Simulation summary

| Formula | Symmetry | System | Method | Result | measured |
|---|---|---|---|---|---|
| rhombohedral scandium aluminate (ScAlO3) | R3c | germanium-on-aluminum substitution (Ge_Al), 1 in 8 | LDA | M_tot per cell 0.999 μ_B; maximum spin magnetic moment on a single atom 0.310 μ_B | - |
| stishovite (SiO2) | P42/mnm | (001) surface, 8.1 Å film | HSE06@PBE | calculated smallest direct gap 4.401 eV | bulk SiO2 (P42/mnm): optical gap 8.75 eV (single crystal, 290 K, optical absorption threshold) |